Measurements on SrCoO3 (Pm-3m) find a saturation moment per atom of 0.5 μB (cubic perovskite). Calculations on cubic perovskite SrCoO3 with r²SCAN yield a net spin moment of 0.60 μB/atom.